Computed values

* Sc$_{3}$Zn [I4/mmm]: r²SCAN bulk resistivity × MFP, basal plane 15.79 10⁻¹⁶ Ω m², ρ$_{0}$ × λ (∥ c) 11.27 10⁻¹⁶ Ω m²
* Rh$_{2}$Ni$_{2}$Mg$_{3}$In [Fmmm], +3% biaxial (100) strain at constant perpendicular cell length: PBEsol lowest zone-center optical phonon frequency (negative if imaginary) 62.17 cm⁻¹
* Mg$_{2}$Pb$_{3}$S$_{3}$Se$_{2}$ [R-3m], biaxially strained by -1% in the (10-10) plane: MGGAC calculated smallest valence-to-conduction band gap at the same k-point 1.483 eV
* alpha-Li$_{2}$O, biaxially strained by +0.8% in the (110) plane: PET-MAD-S 1.6+D3(BJ) (machine-learned potential) cell volume per atom 7.8 Å^3/atom [measured: unstrained Li2O (Fm-3m): volume 8.23 Å³/atom (diffraction)]
* RbY2TlS4 [P-6m2]: r²SCAN calculated smallest valence-to-conduction band gap at the same k-point 3.204 eV
* AgBC$_{4}$N$_{4}$ [P-43m], -3% [001] uniaxial strain: r²SCAN static dielectric constant κ 3.1
* YNiHgSi$_{2}$ [I-4m2]: mBEEF cell volume per atom 17.1 Å^3/atom
* full-Heusler LiPd$_{2}$Si: PBEsol+DMFT largest long-lived d-shell local moment in the paramagnetic state 0.016 μ_B, largest instantaneous d-electron local moment 0.688 μ_B, quasiparticle mass enhancement factor m*/m$_{b}$ 1.017
* SeO$_{2}$ [P4$_{2}$/mbc], [110]–[001] shear strain: +0.75%: rVV10 lowest zone-center optical phonon frequency (negative if imaginary) 24.36 cm⁻¹
* Zr$_{4}$NiRu [I422]: PBEsol compression modulus 127 GPa
* Mg3Au4Al [P4/mmm]: mBEEF cell volume per atom 16.6 Å^3/atom
* Ba$_{4}$SbAs [Cmcm]: r²SCAN formation energy -1.06 eV per atom
* ZrNiSi [Pnma]: PET-OMAD-S (machine-learned potential) compression modulus 160 GPa
* InAl$_{4}$Sb$_{5}$ [I-4]: r²SCAN0 calculated energy band gap 2.50 eV
* Sr$_{2}$CrO$_{2}$Cl$_{2}$ [I4/mmm]: PBEsol (remark: not the ground state) calculated energy band gap 0.30 eV
* ScPtCo$_{2}$ [P4/mmm], at 10 GPa: PET-OMat-S (machine-learned potential) (remark: doubtful: it relaxed to a cell whose proportions differ from the given one's by over 8%) lowest zone-center optical phonon frequency (negative if imaginary) 154.8 cm⁻¹
* CsAuZnTe$_{2}$ [Cmme]: HSE06 lowest zone-center optical phonon frequency (negative if imaginary) 29.83 cm⁻¹
* Na$_{2}$PtS$_{2}$ [Cmc2$_{1}$]: PBEsol (remark: without LO-TO splitting) highest-frequency Γ mode without LO–TO splitting 355 cm⁻¹
* TiPtGe [P63mc]: LDA formation energy -0.82 eV per atom
* Rb$_{2}$LaScS$_{4}$ [P2/m]: mBEEF hole conductivity effective mass (directional harmonic mean) 0.789 m_0
* Sc$_{2}$Ru$_{3}$Pt [R-3m]: PBEsol+DMFT largest long-lived d-shell local moment in the paramagnetic state 0.132 μ_B, largest instantaneous d-electron local moment 1.548 μ_B, quasiparticle mass enhancement factor m*/m$_{b}$ 1.192
* TiNbWAl [I4/mmm]: r²SCAN cell volume per atom 16.5 Å^3/atom
* Ir$_{2}$PdGa$_{3}$ [P4/mmm]: HSE06 DOS within ~0.2 eV of E$_{F}$ 0.191 states/eV per atom
* Hf$_{2}$PtNi [Amm2]: HSE12s calculated energy band gap 0.00 eV